Simulation summary

We ran r²SCAN+rVV10 on FeGe2F6 (P-1) (-2% biaxial strain in the (001) plane) and found that its net magnetization is 0.4 μB/atom. We ran HSE06+D3 on CSe2 (Pbcn) and found that its theoretical E$_{gap}$ is 3.1 eV. We ran DFT-PBEsol on In$_2$MgSe$_2$Te$_2$ (C2) and found that its volume is 31 Å^3/atom. When K$_6$ZnCdH$_{10}$ (potassium zinc cadmium hydride) (I$\bar{4}$2m) is calculated with HSE06@PBE, the theoretical E$_{gap}$ is 4.7 eV. When C$_4$H$_2$N$_2$O$_4$ (P2$_1$/c) (at p = 3 GPa) is calculated with r²SCAN+D3(BJ), the volume is 9 Å^3/atom. Experimentally, C4H2N2O4 (P21/c) at ambient pressure has a volume of 10.12 Å³/atom (293 K, diffraction). When the Pt-Ag compound PtAg$_3$ (P6$_3$/mmc) (starting from the Cmcm structure) is calculated with PET-OMAD-S (machine-learned potential), the ΔE$_f$ is 0.2 eV per atom. We ran DFT (r2SCAN) on Pd4Si (P4/nmm) and found that its density of electronic states g(E) within roughly 0.2 eV on either side of the Fermi level is 0.360 states/eV per atom. When In2AlPAs2 (P-3m1) is calculated with DFT (r2SCAN), the density of electronic states g(E) within roughly 0.2 eV on either side of the Fermi level is 0.449 states/eV per atom. We ran revTPSS on MgGa$_2$Te$_4$ (magnesium gallium telluride) (Ama2) and found that its theoretical minimum direct energy gap is 0.392 eV. We ran rVV10 on MnMoO$_4$ (manganese molybdenum oxide) (C2/c) (remark: not the ground state; doubtful) and found that its hole conductivity effective mass (directional harmonic mean) is 1.503 mₑ. We ran DFT-PBEsol on the Pt-Ag-Cd compound Pt$_3$AgCd$_2$ (P4/mmm) and found that its bulk modulus K is 177 GPa. We ran DFT-PBEsol on BaLaFe$_2$O$_5$ (barium lanthanum iron oxide) (P4/mmm) (FM) and found that its unit-cell parameter a is 3.902 Å, its unit-cell parameter c is 7.507 Å, its mass density is 6.796 g/cc and its mean NN distance is 2.112 Å. We ran hybrid DFT (HSE06) on Sc$_2$AsSb (R$\bar{3}$m) (-0.75% (10$\bar{1}$0) biaxial strain) and found that its theoretical E$_{gap}$ is 0.0 eV. We ran DFT (r2SCAN) on Nb$_5$B$_6$ (niobium boride) (Cmmm) (-2.4% (100) biaxial strain) and found that its density of electronic states g(E) within roughly 0.4 eV on either side of the Fermi level is 0.247 states/eV per atom, its elastic strain energy is 25.05 meV/atom and its average of the two in-plane principal stresses (tension taken as positive) is -16.35 GPa. We ran WC on BaAl2ZrO6 (R32) and found that its theoretical E$_{gap}$ is 3.1 eV. We ran DFT (r2SCAN) on ScPd2Cd (Fm-3m) and found that its R at 589 nm is 38.96 %, its n at 589 nm is 1.972, its Im(ñ) at 589 nm is 2.022, its n at 193 nm is 1.046 and its Im(ñ) at 193 nm is 1.831.